| compound | symmetry | system | functional | result | experimental value |
|---|---|---|---|---|---|
| PtRbH2 | Cmcm | - | r2SCAN | formation energy -0.35 eV atom⁻¹ | - |
| BiCa | P6_3/mmc | -0.8% biaxial strain in the (0001) plane | LDA | calculated VBM–CBM gap 0.00 eV | - |
| Al3Ir2Rh | P4/mmm | - | PBEsol | bulk resistivity at room temperature 5.0 μΩ-cm | - |
| CuSr2Si | R3m | - | HISS | volume 32.5 Å³ per atom | - |
| Bi2La2O4SeS | Pm | - | MACE-MPA-0 (machine-learned potential) | v_t (polycrystal) 1.744 km/s; θ_D from elastic constants 211.3 K | - |
| Pb2Cd2S3Te | R3m | - | HSE06 | calculated lowest direct bandgap 1.521 eV | - |
| CrAu2Pd | P4/mmm | - | LDA | magnetic moment per atom 1.03 μB/atom | - |
| AlSc5YN7 | R3m | -2% uniaxial strain along [1-100] | r2SCAN | strain energy per atom 5.245 meV atom⁻¹; uniaxial stress (+ tensile, − compressive) -7.482 GPa | - |
| K4Na2PBi | P-6m2 | - | HSE06 | volume 35.1 Å³ per atom | - |
| cristobalite-type PNO | I2_12_12_1 | +0.8% uniaxial strain along [100] | r2SCAN+D4 | calculated lowest direct bandgap 6.335 eV | - |
| PbIn2GeTe2 | Cm | - | rVV10 | K_0 27 GPa | - |
| InNi2Pd | P4/mmm | - | AM05+SOC | magnetic moment per atom 0.15 μB/atom | - |
| InTl3K2Cl6 | C2 | on the lattice of K2Tl3InBr6 | PBEsol | frequency of the lowest Γ-point optical mode (negative values denote imaginary frequencies) -41.91 1/cm; direction-averaged optical dielectric constant 3.531; orientationally averaged refractive index in the long-wavelength limit 1.879 | - |
| AlBNAs | R3m | -1% biaxial strain in the (11-20) plane | r2SCAN | strain energy per atom 3.205 meV atom⁻¹; average of the two in-plane principal stresses (tension taken as positive) -4.069 GPa | - |
| Al3Pt5 | Cmmm | - | LDA | formation energy -0.93 eV atom⁻¹ | Al3Pt5 (Pbam): formation enthalpy -704 kJ/mol (quoted from the de Boer and Pretorius compilations) |
| RuNb2 | I4/mcm | - | LDA | volume 16.5 Å³ per atom | - |